First-principles data

* AlIn4PAs4 in Imm2, orthorhombic: LDA formation enthalpy -0.25 eV per atom
* YFI2 in P6_3/mmc, hexagonal: LDA formation enthalpy -2.69 eV per atom
* Mn3BiI3 in Pm: LDA (remark: not the ground state) formation enthalpy 0.18 eV per atom
* CdZn2MgS3Se in Cm, monoclinic: PET-OMAD-S (machine-learned potential) formation enthalpy -0.87 eV per atom
* In5Al7Ru4 in Cm, monoclinic: r2SCAN formation enthalpy -0.36 eV per atom
* KSnSe2S in P-1: rev-vdW-DF2 (remark: doubtful: it includes the strain energy of another functional's geometry) formation enthalpy -0.67 eV per atom
* Ni2RuMo in I4/mmm, tetragonal: r2SCAN formation enthalpy 0.03 eV per atom
* Pt3CoRu2V2 in Fmmm, orthorhombic: SevenNet-l3i5 (machine-learned potential) formation enthalpy -0.32 eV per atom
* Sn3S4Te2 in P-3m1, trigonal: N12 (remark: doubtful: it includes the strain energy of another functional's geometry) formation enthalpy -0.16 eV per atom
* AlCuS2 in P4_2/m, tetragonal: PET-OMAD-S (machine-learned potential) formation enthalpy -0.67 eV per atom
* RuWV4 in Cmmm, orthorhombic: r2SCAN formation enthalpy -0.26 eV per atom
* RbBrCl2 in P6_3/mmc, hexagonal: LDA formation enthalpy -1.27 eV per atom [measured: RbBrCl2 (phase not stated): formation enthalpy = -116.2 kcal/mol (298 K)]
* AlGa2B2Sb5 in R3m, rhombohedral: r2SCAN formation enthalpy 0.14 eV per atom
* alpha-MgCl2: PET-MAD-S 1.6+D3(BJ) (machine-learned potential) formation enthalpy -2.23 eV per atom [measured: formation enthalpy = -641.7 kJ/mol (298 K, reviewed thermochemical data)]
* ZnLaSi in P6_3/mmc, hexagonal: HSE06 formation enthalpy -0.72 eV per atom
* V3Ta2C2N3 in P-6m2, hexagonal: r2SCAN formation enthalpy -0.84 eV per atom